Calculated properties

We ran LDA on a neutral O monovacancy (site 3 of 5) in coesite (silicon(IV) oxide) (O-rich case, periodic cell with 24 atoms) (remark: doubtful: it includes the strain energy of another functional's geometry) and found that its energy of formation is 6.26 eV. When the (11-20) surface of InSc2 (P6_3/mmc) (7.6 Å thick film) is calculated with PBEsol, the theoretical electronic band gap is 0.00 eV. When the (11-20) surface of Al2SrSi2 (P-3m1) (6.3 Å thick film) is calculated with PBE+D3, the electron work function is 3.80 eV. When a neutral Al monovacancy in ordered In0.5Al0.5N (P3m1) (36-atom supercell, elemental reference states) is calculated with PET-OMat-S (machine-learned potential), the energy of formation is 8.23 eV. When the (11-20) surface of FeLiSSe (P3m1) (7.0 Å thick film) is calculated with PBEsol (remark: doubtful), the density of states within about 0.2 eV of the Fermi energy is 0.774 states/eV per atom. When the (100) surface of ordered Zr0.5Ti0.5Si (Pmn2_1) (7.5 Å thick film) is calculated with PBE, the surface energy is 1.83 J/m². When Ga2NAs (P3m1) is calculated with RPBE, the theoretical electronic band gap is 0.00 eV. When an ultrathin sheet of 10H-plumbous iodide (1L) is calculated with HSE06@PBE, the theoretical electronic band gap is 3.22 eV. Experimentally, PbI2 (R-3m) has a band gap of 2.8 eV (film, 2 layers, scanning tunnelling spectroscopy). We ran HSEsol on the (110) surface of titanium(IV) oxide-B (7.2 Å thick film) and found that its theoretical lowest direct bandgap is 4.445 eV. In the lab, bulk TiO2 (anatase, I41/amd) shows a smallest direct gap of 3.5 eV. We ran PBE+D3 on the (100) surface of Mg2SnSiN4 (I-4) (11.8 Å film) and found that its ionization potential is 5.02 eV. When ordered Mn3Al0.5Ga0.5C (Fm-3m) is calculated with r2SCAN (remark: doubtful: the k-mesh, or the interpolation on it, may be too coarse), the density of states within about 0.4 eV of the Fermi energy is 0.495 states/eV per atom and the spin polarization near the Fermi level is -35.48 %. We ran optB86b-vdW on a sheet of Sn3GeSe8 (P-3m1) (2 layers) and found that its theoretical electronic band gap is 0.25 eV. When the (11-20) surface of ordered ZnS0.5Te0.5 (P3m1) (4.0 Å thick film) is calculated with HSE03, the ionization potential is 6.34 eV. When the (010) surface of Al6TaTi (C2/m) (3.8 Å thick film) is calculated with PBEsol, the surface energy is 2.07 J/m². We ran PBEsol on W2NbTaS5O3 (Cm) and found that its density of states within about 0.4 eV of the Fermi energy is 0.383 states/eV per atom and its energy of mixing ΔE_mix (reference states: TaNbW2O8 and TaNbW2S8, both in space group Cmm2) is 115.1 meV/atom. When Ni2Pd3VGe3 (Amm2) is calculated with PBEsol, the calculated density is 9.442 g/cm3, the mean nearest-neighbour (NN) spacing is 2.438 Å, the a-axis length is 3.693 Å, the lattice parameter b is 10.52 Å, the c-axis lattice parameter is 6.385 Å and the average bond length from Ge to its 9 closest atoms is 2.528 Å.